Computed values

Calculations on beta-indium monoselenide ((0001) plane strained biaxially by -3%) with PBE+D3 (remark: without LO-TO splitting) yield a highest phonon wavenumber at q = 0 (without LO–TO splitting) of 233 cm-1. In experiments on unstrained InSe (P63/mmc), the highest zone-centre phonon is 226.7 cm⁻¹ (single crystal, Raman).

Calculations on ZrMoCN (space group R3m) with PBE yield an E_form of -0.74 eV/atom.

Calculations on a 2D form of Ge2Sb2S5 with r2SCAN yield an electron affinity (EA) of 4.85 eV.

With PBEsol, we obtain for GeSn2SSe2 (space group P3m1) a V/N of 23.9 Å3/atom.

With PBE, we obtain for CuCo3 (space group P-6m2) (+2.25% shear strain between [1-100] and [0001]) a net spin moment of 1.25 μB/atom.

Calculations on cubic Ta7W (space group Im-3m) ((001) plane strained biaxially by +3%) with EAM (force field) yield a strain energy per atom of 23.88 meV atom⁻¹ and a mean in-plane stress (negative in compression) of 7.193 GPa.

With HSE06, we obtain for trigonal SnGeO4 (space group P-3m1) ((0001) plane strained biaxially by -1%) a calculated smallest valence-to-conduction band gap at the same k-point of 3.324 eV.

With PBE+D3(BJ), we obtain for monoclinic NbPtSe4 (space group P2/m) an E_form of -0.44 eV/atom.

With PET-OMat-S (machine-learned potential), we obtain for trigonal InGaN2 (space group P3m1) ((0001) plane strained biaxially by +2%) a lowest zone-center optical phonon frequency (negative if imaginary) of 112.0 cm-1.

Calculations on tetragonal TaNbTe8 (space group P422) with PET-OMat-S (machine-learned potential) yield an elastic stiffness coefficient c44 of 8.73 GPa.

With revPBE+D3(BJ), we obtain for rhombohedral AgBiSeTe (space group R3m) ((11-20) plane strained biaxially by +1.2%) a V/N of 31.3 Å3/atom.

Calculations on tetragonal HgPbF6 (space group P4/mmm) with SevenNet-l3i5 (machine-learned potential) (remark: doubtful: it includes the strain energy of another functional's geometry) yield an E_form of -1.69 eV/atom.

Calculations on trigonal AuCu3Sn4 (space group P-3m1) ([11-20]–[1-100] shear strain: +2.4%) with PBE yield a mean distance to the closest neighbouring atom of 2.652 Å, a shortest center-to-vertex distance in the Au coordination polyhedron of 2.708 Å and a largest Au–ligand distance in the first coordination shell of 2.866 Å.

With vdW-DF-cx, we obtain for hexagonal close-packed magnesium ((11-20) plane strained biaxially by -0.8%) (remark: without LO-TO splitting) a highest phonon wavenumber at q = 0 (without LO–TO splitting) of 261 cm-1. Experiment gives unstrained Mg (hcp, P63/mmc) a highest zone-centre phonon of 7.23 THz (290 K, Γ3+ mode, from force-constant fit to measured phonon data).

Calculations on trigonal TiWN (space group P3m1) (+3% uniaxial deformation along [0001], cell otherwise fixed) with PBE yield a mean distance to the closest neighbouring atom of 2.113 Å, a shortest center-to-vertex distance in the Ti coordination polyhedron of 2.096 Å and a largest Ti–ligand distance in the first coordination shell of 2.096 Å.

With PBEsol+D3, we obtain for orthorhombic MgGa2GeN4 (space group Pmm2) ((001) plane strained biaxially by +2%) a V/N of 11.8 Å3/atom.